DFT results

r2SCAN+rVV10 run on LaCr4N4 [I4/m] finished: calculated bandgap energy = 0.0 eV
DD-RSH-CAM with spin-orbit coupling run on Ba2In2O5 [Ima2] finished: calculated bandgap energy = 3.3 eV; vs measured: optical gap 2.94 eV (at an unstated temperature, by diffuse reflectance spectroscopy, on a polycrystal)
r2SCAN+rVV10 run on In2SnTe [I-42d] finished: calculated bandgap energy = 0.1 eV
r²SCAN run on Ir2PbSn2 [P6_3/mmc] finished: calculated bandgap energy = 0.0 eV
HSE06 run on AlSbSe3 [Cmc2_1] finished: calculated bandgap energy = 2.0 eV
HSE06 run on Bi2I4O13 [P212121] finished: calculated bandgap energy = 4.3 eV
HSE06 run on Mn16PtCr7O32 [P-1] finished: calculated bandgap energy = 2.3 eV
HSE06+D3 run on chalcopyrite BeGeAs2 finished: calculated bandgap energy = 1.2 eV
HSE06 run on trirutile Cr2TeO6 finished: calculated bandgap energy = 3.5 eV
G0W0 with spin-orbit coupling run on BaAl2Ti2O8 [P-3] finished: calculated bandgap energy = 7.4 eV
r²SCAN run on Co16Ru47Cu [Cm] finished: calculated bandgap energy = 0.0 eV
HSE06 run on RaNb2O6 [Pbam] finished: calculated bandgap energy = 4.0 eV